Computed values

ordered W0.5Mo0.5SSe in P3m1 (biaxial ε∥ = +3%, (0001) plane) was studied in GW (G0W0@LDA) (remark: doubtful), where its calculated band gap equals 0.87 eV. In experiments on W0.5Mo0.5SSe (alloy, P63/mmc), the optical gap is 1.74 eV (nanostructure, UV-Vis absorbance). Within WC, CaPb2Ti3O9 in P4mm is found to have a calculated band gap of 1.82 eV. TiSnS4 in P3m1 (at the lattice parameters of ZrSnS4) was studied in HSE, where its calculated band gap equals 1.25 eV. Within GGA-PBE, ordered Sn0.5Ge0.5 in Imm2 (biaxial ε∥ = +1%, (010) plane) is found to have a calculated band gap of 0.00 eV. SnGeSi4N8 in Pm (-3% biaxial strain in the (001) plane, other dimensions held) was studied in PBE0@PBE, where its calculated band gap equals 4.94 eV. Within LDA, ordered SnSe0.5Te0.5 in Cm (+1.5% [001] uniaxial strain, lateral dimensions fixed) is found to have a calculated band gap of 0.00 eV. Within optB86b-vdW, TiMoGe2Si2 in C2 (biaxial ε∥ = +2.4%, (100) plane) is found to have a calculated band gap of 0.00 eV. ordered Ge0.4Si0.6O2 in C2 was studied in AM05, where its calculated band gap equals 4.73 eV. Within B3LYP, K4PtNiH4 in P4/mmm (uniaxial [110] strain of -3%) is found to have a calculated band gap of 1.23 eV. ordered AlP0.5Sb0.375As0.125 in R3m (biaxial ε∥ = -4.5%, (0001) plane) was studied in GGA-PBE, where its calculated band gap equals 0.00 eV. Within LDA, ordered KSn0.5Ge0.5O2 in C2 is found to have a calculated band gap of 2.35 eV. Within HSE, SiGe15 in P3m1 is found to have a calculated band gap of 0.65 eV. Within HSE06@PBE, ordered In0.75Al0.125Ga0.125Te in Amm2 is found to have a calculated band gap of 0.60 eV. Within PBEsol+SOC, W in Fm-3m is found to have a calculated band gap of 0.00 eV. In experiments on W (phase not stated), the band gap is 0 eV (a metal, no gap). Within GGA-PBE, AgBiNb2O6 in Pmm2 (at the lattice parameters of AuBiNb2O6) is found to have a calculated band gap of 0.21 eV. GaB5N3As3 in P-6m2 was studied in HSE06@PBE, where its calculated band gap equals 0.71 eV. Within PW91, TiWSi4 in Amm2 is found to have a calculated band gap of 0.00 eV. Within r²SCAN, ordered Mg0.5Zn0.5O in R3m (6 GPa) is found to have a calculated band gap of 2.06 eV. When Mg0.5Zn0.5O (alloy) is measured, the band gap is 4.5 eV (film, metastable solid solution). Within GGA-PBEsol, Au8O3S in P-42m (+1.6% biaxial strain in the (001) plane, other dimensions held) is found to have a calculated band gap of 0.32 eV. Within r²SCAN, B2NP in P3m1 (+3% [0001] uniaxial strain, lateral dimensions fixed) is found to have a calculated band gap of 0.63 eV. Within rVV10, NbV in Pm-3m is found to have a calculated band gap of 0.00 eV. Fe2GeS4 in Fd-3m (biaxial ε∥ = -0.8%, (001) plane) was studied in GGA-PBEsol, where its calculated band gap equals 0.00 eV. Measurements on unstrained Fe2GeS4 (Pnma) find a band gap of 1.36 eV (direct). Within HSE06@PBE, orthorhombic GeS in Pnma is found to have a calculated band gap of 1.65 eV. In experiments on it, the band gap is 1.8 eV (orthorhombic). Within HSE06@PBE, Zr3GeO8 in I-42m is found to have a calculated band gap of 6.02 eV.